{"formula": "ZnCdTe2", "sg": "P-4m2", "case": "+1.2% biaxial strain in the (001) plane", "xc": "PBE0", "calculated band gap [eV]": 2.6}
{"formula": "LiInC12", "sg": "P6/mmm", "xc": "PET-MAD-S 1.6 (machine-learned potential)", "min. optical phonon freq. at Γ (imag. as negative) [1/cm]": -30.98}
{"formula": "InAlAsSb", "sg": "R3m", "case": "+6.75% shear strain between [0001] and [11-20]", "xc": "PBE", "remark": "doubtful", "DOS within ~0.2 eV of EF [states/eV per atom]": 0.037}
{"formula": "As3B5N2", "sg": "Imm2, orthorhombic", "case": "at 8 GPa", "xc": "PBE", "distance from B to its farthest first-shell neighbor [Å]": 1.743, "relative volume variation [%]": -4.050}
{"formula": "IrPdPt2Si4", "sg": "Pm, monoclinic", "xc": "LDA", "DOS within ~0.2 eV of EF [states/eV per atom]": 0.247}
{"formula": "N6TiZr5", "sg": "Pmmm, orthorhombic", "xc": "revPBE", "remark": "doubtful: it includes the strain energy of another functional's geometry", "ΔEf [eV/atom]": -1.8}
{"formula": "SrCaGaTaO6", "sg": "I-4", "case": "+3.6% biaxial strain in the (001) plane, other dimensions held", "xc": "r²SCAN", "average distance from each atom to its closest neighbor [Å]": 2.116, "d_min(O–first shell) [Å]": 1.970, "distance from O to its farthest first-shell neighbor [Å]": 2.069}
{"formula": "AsCrNi", "sg": "P-62m, hexagonal", "case": "-1.2% biaxial strain in the (0001) plane", "xc": "PBE", "remark": "doubtful", "DOS within ~0.2 eV of EF [states/eV per atom]": 0.487, "E(ε) − E(0) [meV/atom]": 2.550}
{"formula": "Al2AsSb", "sg": "P-4m2", "xc": "PBEsol", "unit-cell edge length a [Å]": 4.190, "c lattice constant [Å]": 5.927, "ρ [g/cc]": 4.000, "average distance from each atom to its closest neighbor [Å]": 2.535}
{"formula": "2H-gold", "xc": "LDA", "vL (polycrystal) [km s⁻¹]": 3.744, "polycrystalline transverse sound velocity [km s⁻¹]": 1.564, "Debye temperature (elastic) [K]": 206.3, "experiment": "Au (Fm-3m): Debye temperature 162 K (0 K, from elastic constants); Au (phase not stated): longitudinal speed of sound 3.24 km/s (bulk (plate) velocity), transverse speed of sound 1.2 km/s (hard drawn, isotropic)"}
{"formula": "K2SeBr6 (potassium hexabromoselenate(IV))", "sg": "Fm-3m, cubic", "case": "-0.5% uniaxial strain along [110]", "xc": "PBE", "volume per atom [A^3/atom]": 34, "experiment": "unstrained K2SeBr6 (Fm-3m): volume 30.91 Å³/atom (diffraction)"}
{"formula": "Ce (elemental cerium)", "sg": "P6_3/mmc, hexagonal", "xc": "PBEsol+SOC", "DOS within ~0.2 eV of EF [states/eV per atom]": 2.871, "avg. Fermi velocity vF [10⁵ m/s]": 2.425}
{"formula": "Al4As2PSb", "sg": "Cm, monoclinic", "xc": "r²SCAN", "ΔEf [eV/atom]": -0.5}
{"formula": "C4Ta3Zr", "sg": "Pmm2, orthorhombic", "xc": "LDA", "DOS within ~0.2 eV of EF [states/eV per atom]": 0.801}
{"formula": "CN3Nb2Ta2", "sg": "P4/mmm, tetragonal", "xc": "PBEsol", "DOS within ~0.2 eV of EF [states/eV per atom]": 0.463}
{"formula": "Al2Cu", "sg": "P-3m1, trigonal", "xc": "EAM (force field)", "remark": "doubtful: it relaxed to a cell whose proportions differ from the given one's by over 8%; without LO-TO splitting", "highest phonon wavenumber at q = 0 (without LO–TO splitting) [1/cm]": 277}
{"formula": "NaMgAlO3", "sg": "C2/c", "xc": "r²SCAN", "volume per atom [A^3/atom]": 11}
{"formula": "NaGaSeTe", "case": "sheet", "xc": "revPBE", "remark": "doubtful", "workfunction [eV]": 4.5}
{"formula": "C8CoMnTa6", "sg": "C2/m, monoclinic", "case": "-1% biaxial strain in the (100) plane", "xc": "PBEsol", "volume per atom [A^3/atom]": 10}
{"formula": "O6Sn3Ti", "sg": "P4/mmm, tetragonal", "xc": "RPBE", "remark": "doubtful", "electron effective mass m* [m₀]": 0.74}
{"formula": "HfN3NbTa", "sg": "P2_1/m, monoclinic", "case": "-2.4% uniaxial strain along [100], other dimensions held", "xc": "PBEsol", "DOS within ~0.4 eV of EF [states/eV per atom]": 0.302, "E(ε) − E(0) [meV/atom]": 9.926, "tension-positive uniaxial stress [GPa]": -12.28}
{"formula": "CsFeO3Rb2", "sg": "C2/m, monoclinic", "xc": "r²SCAN", "maximum site-projected spin moment [μ_B]": 3.890}
{"formula": "HfWTi2Si4", "sg": "Pm", "case": "+2% biaxial strain in the (010) plane", "xc": "r²SCAN", "distance from W to its farthest first-shell neighbor [Å]": 2.754, "strain component in the direction normal to (010) [%]": -1.916}
{"formula": "K2NbO6Ta", "sg": "P4/mmm, tetragonal", "case": "at 8 GPa", "xc": "PBEsol", "remark": "doubtful", "electron effective mass m* [m₀]": 0.39}
{"formula": "rock-salt indium monoantimonide", "case": "-0.5% uniaxial strain along [111]", "xc": "PET-MAD-S 1.6 (machine-learned potential)", "E(ε) − E(0) [meV/atom]": 0.108, "tension-positive uniaxial stress [GPa]": -0.235}
{"formula": "GaInO6Zn3", "sg": "R3m, rhombohedral", "case": "+1.2% uniaxial strain along [1-100]", "xc": "PET-OMat-S+D3(BJ) (machine-learned potential)", "volume per atom [A^3/atom]": 12}
{"formula": "AlBiO3", "sg": "R-3c, rhombohedral", "xc": "HSE06", "calculated band gap [eV]": 3.5}
{"formula": "beta-dilithium sulfate", "sg": "P2_1/c, monoclinic", "case": "-3% uniaxial strain along [010], other dimensions held", "xc": "r²SCAN", "calculated band gap [eV]": 6.9}
{"formula": "Co9MnPt2", "sg": "P-3m1, trigonal", "xc": "SevenNet-l3i5 (machine-learned potential)", "ΔEf [eV/atom]": 0.0}
{"formula": "Mn3SSe2", "sg": "C2/m, monoclinic", "case": "+4.5% biaxial strain in the (010) plane", "xc": "LAK", "maximum site-projected spin moment [μ_B]": 4.348}
{"formula": "Ge2SSe", "sg": "R-3m, rhombohedral", "xc": "revPBE", "bulk modulus K [GPa]": 61}
{"formula": "Mo2SSe3", "sg": "P3m1", "xc": "GW (G0W0@LDA)", "remark": "doubtful", "calculated minimum direct band gap [eV]": 1.549}